DFT results

Compound; Symmetry; Case; Method; Result; observed
hexagonal FeGe; P6/mmm; +0.8% uniaxial strain along [11-20]; PBEsol; "a 4.910 angstrom; c 3.984 angstrom; mass per unit volume 7.650 g/cc; average nearest-neighbor distance 2.448 angstrom; min. Ge–1NN distance 2.446 angstrom; largest Ge–ligand distance in the first coordination shell 2.476 angstrom"; FeGe (B35 (CoSn-type) kagome, above CDW transition, P6/mmm): a = 4.983, c = 4.049 Å (single crystal, 150 K, synchrotron single-crystal XRD)
AuIr2Zr; No. 123; +1% strain applied along the [001] axis; r2SCAN; "a 4.080 angstrom; c 3.907 angstrom; mass per unit volume 17.17 g/cc; average nearest-neighbor distance 2.825 angstrom; min. Ir–1NN distance 2.825 angstrom; largest Ir–ligand distance in the first coordination shell 2.885 angstrom"; -
Nb2S3Te; -; sheet, -0.8% uniaxial strain along a shortest lattice vector; r2SCAN; "a 3.410 angstrom; length of lattice vector b 5.964 angstrom; average nearest-neighbor distance 2.523 angstrom; thickness t measured between outermost atomic centres 3.510 angstrom; min. S–1NN distance 2.455 angstrom; largest S–ligand distance in the first coordination shell 2.497 angstrom"; -
WCo3; R-3m; -; r2SCAN; "a 5.052 angstrom; c 18.50 angstrom; mass per unit volume 13.18 g/cc; average nearest-neighbor distance 2.480 angstrom"; -
ordered Ga0.75Al0.25P0.625Sb0.375; No. 160; +0.8% biaxial strain parallel to (11-20); r2SCAN; "a 4.062 angstrom; c 80.23 angstrom; mass per unit volume 4.340 g/cc; average nearest-neighbor distance 2.424 angstrom; min. P–1NN distance 2.361 angstrom; largest P–ligand distance in the first coordination shell 2.462 angstrom"; -
ordered Sn0.5Ge0.5Se0.5Te0.5; No. 6; +3% biaxial strain parallel to (001); r2SCAN+rVV10; "a 4.866 angstrom; length of lattice vector b 4.227 angstrom; c 11.37 angstrom; mass per unit volume 5.652 g/cc; average nearest-neighbor distance 2.708 angstrom; min. Ge–1NN distance 2.518 angstrom"; -
Se5Ta2; No. 59; -1% biaxial strain parallel to (001); HSE06+D3; "a 4.682 angstrom; length of lattice vector b 14.98 angstrom; c 6.552 angstrom; mass per unit volume 5.467 g/cc; average nearest-neighbor distance 2.370 angstrom; min. Ta–1NN distance 2.246 angstrom"; -
CuV2; No. 164; -; r2SCAN; "a 4.179 angstrom; c 5.076 angstrom; mass per unit volume 7.157 g/cc; average nearest-neighbor distance 2.537 angstrom"; -
Au4Sb2Sr; No. 166; -; r2SCAN; "a 4.715 angstrom; c 25.81 angstrom; mass per unit volume 11.22 g/cc; average nearest-neighbor distance 2.826 angstrom"; -
C2H6Br2SSe; No. 14; at 0.5 gigapascals; r2SCAN+D3(BJ); "a 6.480 angstrom; length of lattice vector b 6.887 angstrom; c 15.80 angstrom; mass per unit volume 2.893 g/cc; average nearest-neighbor distance 1.496 angstrom; min. C–1NN distance 1.085 angstrom"; C2H6Br2SSe (P21/c): a = 6.518, b = 6.895, c = 16.17 Å (single crystal, 100 K, single-crystal X-ray diffraction, on the paper's own axes)
Ge2Si7Sn5; No. 160; at 2 gigapascals; r2SCAN; "a 4.121 angstrom; c 70.71 angstrom; mass per unit volume 4.481 g/cc; average nearest-neighbor distance 2.456 angstrom; min. Si–1NN distance 2.326 angstrom; largest Si–ligand distance in the first coordination shell 2.572 angstrom"; -
Ni2Ag2In5Bi; P3m1; at 0.5 GPa; r2SCAN; "a 4.537 angstrom; c 11.80 angstrom; mass per unit volume 8.811 g/cc; average nearest-neighbor distance 2.762 angstrom; min. In–1NN distance 2.634 angstrom; largest In–ligand distance in the first coordination shell 3.479 angstrom"; -
GeNb; No. 71; -; r2SCAN; "a 3.427 angstrom; length of lattice vector b 5.195 angstrom; c 7.925 angstrom; mass per unit volume 7.794 g/cc; average nearest-neighbor distance 2.580 angstrom; min. Ge–1NN distance 2.479 angstrom"; -
CuGeTm; No. 186; +1.2% strain applied along the [11-20] axis; PBEsol; "a 4.195 angstrom; c 7.164 angstrom; mass per unit volume 9.224 g/cc; average nearest-neighbor distance 2.597 angstrom; min. Cu–1NN distance 2.432 angstrom; largest Cu–ligand distance in the first coordination shell 2.446 angstrom"; -
ordered Hg0.25Mg0.75S0.75Te0.25; No. 156; -; PBEsol; "a 4.187 angstrom; c 13.53 angstrom; mass per unit volume 4.019 g/cc; average nearest-neighbor distance 2.506 angstrom"; -
CdPb2S4Sn; No. 25; -; r2SCAN; "a 4.073 angstrom; length of lattice vector b 5.855 angstrom; c 8.231 angstrom; mass per unit volume 6.546 g/cc; average nearest-neighbor distance 2.828 angstrom"; -